Calculated properties

- anatase hafnium oxide (space group I41/amd), (001) in-plane biaxial strain of +1%, no out-of-plane cell relaxation: DFT (LDA) computed Eg^dir 4.596 eV; vs observed: unstrained HfO2 (monoclinic, P21/c): smallest direct gap = 5.61 eV (powder, 300 K, diffuse reflectance)
- CuPt-ordered Ga2PAs, +0.75% equibiaxial strain in (11-20): DFT-PBE computed Eg^dir 0.539 eV; vs observed: GaP0.5As0.5 (alloy, F-43m): smallest direct gap = 2.04 eV (polycrystal, 1e+17 carriers per cm³, 300 K, electroreflectance)
- cubic sodium tantalate: GW (G0W0 from LDA) computed Eg^dir 4.774 eV; vs observed: NaTaO3 (Pnma): optical gap = 4.0 eV (at room temperature, from the onset of optical absorption)
- Ge2Bi2Te5 (space group R3m), +2.25% biaxial strain in the (0001) plane, other dimensions held: rSCAN computed Eg^dir 0.372 eV
- Mg3Zn2O5 (space group I4/mmm), at 5 GPa: PBE+D3 computed Eg^dir 3.279 eV
- Hf3Se5S, isolated sheet, biaxially strained in plane by +2.4%: TPSS computed Eg^dir 1.637 eV
- AlB2N3 (space group Fmm2): PBE+rVV10L computed Eg^dir 2.263 eV
- zinc-blende tin carbide (space group F-43m), pressure: 4 GPa: hybrid DFT (HSE06) computed Eg^dir 1.652 eV
- BeSe (space group P42/mnm): HSE06@PBE computed Eg^dir 4.309 eV; vs observed: BeSe (zincblende, F-43m): smallest direct gap = 5.5 eV (direct gap at zone centre)
- AlB3N4 (space group Imm2), pressure: 4 GPa: r²SCAN+rVV10 computed Eg^dir 3.139 eV
- HfSi2O6 (space group C2): HSE06@PBE computed Eg^dir 6.976 eV
- In3GaS4, sheet: HSE03 computed Eg^dir 2.820 eV
- Ga3PAs2 (space group Imm2), -0.75% uniaxial deformation along [001]: HSE06@PBE computed Eg^dir 1.351 eV
- ZrO2 (zirconia) (space group Pbca): HSEsol computed Eg^dir 5.322 eV; vs observed: ZrO2 (monoclinic, P21/c): smallest direct gap = 5.3 eV (electron energy loss spectroscopy)
- KSnSb (space group P63mc): MS2 computed Eg^dir 0.675 eV
- Ba2ZrPbO6 (space group P4/mmm): HSE06@PBE computed Eg^dir 3.059 eV
- Ca6As3Br2Cl (space group P31m): PBE0@PBE computed Eg^dir 3.125 eV
- InGaAlP3 (space group P3m1): HSE03 computed Eg^dir 1.822 eV
- CdGaAlSe4 (space group I-4): r²SCAN+D4 computed Eg^dir 2.391 eV
- CdZnSSe (space group P3m1): HSE06@PBE computed Eg^dir 1.412 eV; vs observed: Cd0.5Zn0.5S0.5Se0.5 (wurtzite, P63mc): band gap = 2.43 eV (film, 300 K, optical transmission)
- HfSnO4 (space group Cmmm): HSE06@PBE computed Eg^dir 4.371 eV
- TiGeO4 (space group Cmmm), -2% equibiaxial strain in (100): PBE+U computed Eg^dir 1.368 eV
- ZrTiO4 (zirconium titanate) (space group I-4m2), +1% uniaxial deformation along [110]: DFT (r2SCAN) computed Eg^dir 2.925 eV; vs observed: unstrained ZrTiO4 (alloy, Pbcn): band gap = 3.65 eV (diffuse reflectance at room temperature)
- 4H-silicon carbide, (0001) in-plane biaxial strain of +2.4%, no out-of-plane cell relaxation: GW (G0W0 from PBE) computed Eg^dir 4.221 eV; vs observed: unstrained SiC (cubic, F-43m): smallest direct gap = 6.0 eV (300 K)